First-principles data

When KLiTe (space group P4/nmm) is calculated with vdW-DF-cx, the calculated smallest direct gap is 2.574 eV. We ran GW (G₀W₀@PBE) on InScN2 (space group P-4m2) (on the lattice of InGaN2) and found that its calculated smallest direct gap is 3.211 eV. We ran revPBE+D3 on barium chloride (space group Fm-3m) (cell parameters taken from SrCl₂) and found that its calculated smallest direct gap is 6.306 eV. We ran WC on MgZnSSe (space group P3m1) ((0001) biaxial strain, ε = -1.5%) and found that its calculated smallest direct gap is 1.698 eV. We ran GGA-PBEsol on potassium telluride (space group Fm-3m) and found that its calculated smallest direct gap is 2.252 eV. When cubic BAs (space group F-43m) (+1.5% uniaxial strain along [111]) is calculated with GFN1-xTB (tight binding), the calculated smallest direct gap is 3.163 eV. In the lab, unstrained BAs (zinc blende, F-43m) shows a smallest direct gap of 4.12 eV (300 K, spectroscopic ellipsometry). When zinc-blende boron phosphide (space group F-43m) is calculated with GGA-PBE, the calculated smallest direct gap is 3.427 eV. When BP (F-43m) is measured, the smallest direct gap is 4.25 eV (film, photo- and electroreflectance). When wurtzite ZnS (space group P63mc) (-1% uniaxial strain along [0001]) is calculated with GGA-PBE, the calculated smallest direct gap is 2.137 eV. Measurements on unstrained ZnS (2H, P63mc) find a band gap of 3.91 eV (2 K, gap at Gamma). When monoclinic Ga2S3 (space group Cc) is calculated with GGA-PBEsol (remark: doubtful), the calculated smallest direct gap is 1.798 eV. Measurements on Ga2S3 (Cc) find a band gap of 3.05 eV (monoclinic, single crystal, 300 K, thermoreflectance). We ran GGA-PBEsol on zinc-blende aluminum arsenide and found that its calculated smallest direct gap is 1.869 eV. Measurements on AlAs (F-43m) find a smallest direct gap of 3.1 eV. When rutile tin dioxide ((001) biaxial strain, ε = -4.5%) is calculated with GW (G₀W₀@PBE), the calculated smallest direct gap is 2.841 eV. Measurements on SnO2 (P42/mnm) find a band gap of 3.7 eV (n-type). We ran HSE on TlSe-type thallium indium ditelluride (cell parameters taken from TlInSe₂) and found that its calculated smallest direct gap is 0.544 eV. When sulvanite Cu₃NbTe₄ is calculated with GGA-PBEsol, the calculated smallest direct gap is 1.370 eV. We ran PBEsol0 on TiSiC2 (space group P3m1) and found that its calculated smallest direct gap is 2.283 eV. When MgZnO₂ (space group P-6m2) ((0001) biaxial strain, ε = -3%) is calculated with HSE06@PBE, the calculated smallest direct gap is 3.928 eV. Measurements on MgZnO2 (alloy, P63mc) find a band gap of 4.5 eV (film). When Sc3GaN4 (space group R-3m) (on the lattice of Sc3InN4) is calculated with DFT-LDA, the calculated smallest direct gap is 1.486 eV. When potassium sulfide (space group Fm-3m) is calculated with GW (G₀W₀@PBE), the calculated smallest direct gap is 4.304 eV. When CdPbS2 (space group P-4m2) (on the lattice of CdHgS2) is calculated with HSE06@PBE, the calculated smallest direct gap is 1.729 eV. We ran HSEsol on wolframite InTaO4 (space group P2/c) (on the lattice of YTaO4) and found that its calculated smallest direct gap is 4.807 eV. When GaAlN2 (space group R3m) (at 3 GPa) is calculated with GGA-PBEsol, the calculated smallest direct gap is 2.770 eV. We ran r²SCAN on wurtzite zinc oxide and found that its calculated smallest direct gap is 1.232 eV. Measurements on it find a band gap of 3.3 eV (298 K). We ran SCC-DFTB (tight binding) on C (space group Fd-3m) and found that its calculated smallest direct gap is 6.935 eV. In experiments on C (Fd-3m), the smallest direct gap is 7.12 eV (diamond, onset of direct absorption, natural diamond, optical absorption). We ran HSEsol on matlockite (PbFCl) and found that its calculated smallest direct gap is 4.464 eV. Measurements on it find a band gap of 5.2 eV (single crystal, reflection spectroscopy). We ran HSE06@PBE on CaAgTeF (space group P4/nmm) and found that its calculated smallest direct gap is 2.308 eV. When hexagonal lanthanum oxysulfide ((0001) biaxial strain, ε = +4.5%) is calculated with HSE06@PBE, the calculated smallest direct gap is 5.096 eV. When zinc-blende ZnSe is calculated with GW (G₀W₀@PBEsol), the calculated smallest direct gap is 2.333 eV. As measured, it has a band gap of 2.6 eV (cubic). We ran HSEsol on sodium azide (space group R-3m) (initialized in the R3m phase) and found that its calculated smallest direct gap is 5.748 eV. When calcium chloride (space group Fm-3m) is calculated with revPBE+D3, the calculated smallest direct gap is 5.290 eV. In experiments on CaCl2 (Pnnm), the band gap is 10.5 eV (single crystal, XPS and quantum yield). We ran rSCAN on Ga₂AlAs₃ (space group I-4m2) and found that its calculated smallest direct gap is 1.353 eV. We ran PBE+D3(BJ) on rock-salt CaS (space group Fm-3m) (+1.6% biaxial strain in the (001) plane) and found that its calculated smallest direct gap is 3.155 eV. Experimentally, unstrained CaS (NaCl structure, Fm-3m) has a smallest direct gap of 5.34 eV (2 K, at X). When half-Heusler VFeSb (cell parameters taken from NbFeSb) is calculated with TPSS, the calculated smallest direct gap is 0.975 eV. When LuBi₂O₄I (space group P4/mmm) is calculated with DFT-LDA, the calculated smallest direct gap is 1.814 eV.